Calculated properties

Calculations on ordered AlSb₀.₅As₀.₅ (Pca2₁, orthorhombic) (2/2 superlattice) with DFT-PBE yield a harmonic average of the effective mass of holes over crystal directions of 0.232 m₀.
Calculations on NaCsTe (P4/nmm, tetragonal) with hybrid DFT (HSE06) yield a computed VBM–CBM gap of 2.7 eV.
With DFT-PBE, we obtain for CrTiN₂ (P4/nmm, tetragonal) (4/4 superlattice) (remark: not the ground state) a net spin moment of 0.6 μB/atom.
With revTPSS, we obtain for PbSnP₂ (P2/m, monoclinic) (1/1 superlattice) an electronic density of states near the Fermi level (within about 0.4 eV) of 0.168 states/eV per atom.
Calculations on Mg₆O₄SeS (P3̄m1, trigonal) (2/2 superlattice) with DFT-PBEsol yield a volumetric mass density of 3.609 g/cm3, a nearest-neighbor distance averaged over all atoms of 2.261 Å, a lattice constant a of 3.245 Å, a lattice constant c of 32.38 Å, an average distance d_avg from S to the 6 nearest atoms of 2.460 Å and an average distance d_avg from Se to the 6 nearest atoms of 2.578 Å.
Calculations on NiIr (Pmmm) (3 + 3 superlattice) with DFT-PBEsol yield a net spin moment of 0.2 μB/atom.
Calculations on a 2D sheet of Sb₂SSeTe (bilayer, 0° twist, Te atop Se) with PET-OMAD-S+D3(BJ) (machine-learned potential) yield a bilayer binding energy of 0.677 J/m2.
Calculations on InMn₃C (Pm3̄m, cubic) with DFT (r2SCAN) yield an electronic density of states near the Fermi level (within about 0.4 eV) of 0.645 states/eV per atom, a spin polarization near EF of -17.83 % and a max. atomic spin moment ms of 2.873 μB.
Calculations on Sn₂PdNiCu₂Ag₂ (Pm, monoclinic) (1/1 superlattice) with PET-OMat-S (machine-learned potential) yield a Debye temperature derived from elastic moduli of 218.7 K.
Calculations on tungsten(IV) sulfide (P6₃/mmc, hexagonal) with PBE+D3(BJ) yield an electron effective mass of 0.50 m₀.
With HSEsol, we obtain for BiPtGd (F4̄3m, cubic) a net spin moment of 2.3 μB/atom. As measured, BiPtGd (F-43m) has a saturation moment per atom of 2.167 μB (single crystal, in a saturating field, 1.4 K, high-field magnetisation).
Calculations on ordered AlP₀.₅As₀.₂₅Sb₀.₂₅ (I4̄, tetragonal) with HSE06@PBE yield a computed VBM–CBM gap of 1.8 eV.